Calculated properties

Q: What does HSE06+D3 give for β-gallium selenide in P63/mmc, hexagonal?
A: The cell volume per atom is 24 A^3/atom.
Measurements on it find a volume of 24.13 Å³/atom (diffraction).

Task: estimate the r2SCAN+rVV10 result for Ca2SeTe in R3m, rhombohedral.
Answer: cell volume per atom 39 A^3/atom

Q: What does r2SCAN give for As2Ga2Sr in P2/m, monoclinic?
A: The cell volume per atom is 24 A^3/atom.

Q: What does r2SCAN+rVV10 give for Ba2SrIr in Immm?
A: The cell volume per atom is 45 A^3/atom.

Q: What does r2SCAN+rVV10 give for Na7Cd2 in P-3m1?
A: The cell volume per atom is 30 A^3/atom.

Task: estimate the r2SCAN result for Cl6Cs2LiTb in Fm-3m, cubic.
Answer: cell volume per atom 29 A^3/atom

Q: What does r2SCAN+U give for O5PaV in C2/c, monoclinic?
A: The cell volume per atom is 17 A^3/atom.

Task: estimate the r2SCAN+rVV10 result for Ag3Ba4Zn in Pmm2, orthorhombic.
Answer: cell volume per atom 35 A^3/atom

Q: What does r2SCAN give for Bi3Gd5 in P63/mcm, hexagonal?
A: The cell volume per atom is 30 A^3/atom.

Q: What does r2SCAN+U+rVV10 give for Br6FeIr in P-31c, trigonal?
A: The cell volume per atom is 27 A^3/atom.

Q: What does r2SCAN give for HfAg3 in Pmmn?
A: The cell volume per atom is 18 A^3/atom.

Q: What does r2SCAN give for Fe4HfZr in F-43m, cubic?
A: The cell volume per atom is 15 A^3/atom.

Task: estimate the r2SCAN result for Mg2CdZn2Se5 in Imm2.
Answer: cell volume per atom 25 A^3/atom

Q: What does r2SCAN+rVV10 give for In8Se in I4/mmm?
A: The cell volume per atom is 26 A^3/atom.

Q: What does r2SCAN+rVV10 give for Cd3(AsO4)2 (cadmium arsenate) in P21/c, monoclinic?
A: The cell volume per atom is 14 A^3/atom.
In experiments on it, the volume is 13.91 Å³/atom (diffraction).

Task: estimate the r2SCAN result for Hf2N2Y in Immm, orthorhombic.
Answer: cell volume per atom 15 A^3/atom